Compound & Space group & System & Method & Theoretical energy gap [eV] & experiment \\
\hline
Hf$_2$Se$_3$S$_3$ & Pm & ultrathin sheet, 3 layers & PBE+D3(BJ) & 0.00 & - \\
NbYO$_4$ & P2$_1$ & - & hybrid DFT (HSE06) & 4.07 & NbYO4 (monoclinic fergusonite, C2/c): band gap 4.55 eV (powder, UV-vis diffuse reflectance) \\
BiSbSeTe$_2$ & P2/m & ultrathin sheet, 3 layers & HSE03 & 0.60 & - \\
VNb$_3$O$_8$ & Immm & - & LAK & 0.00 & - \\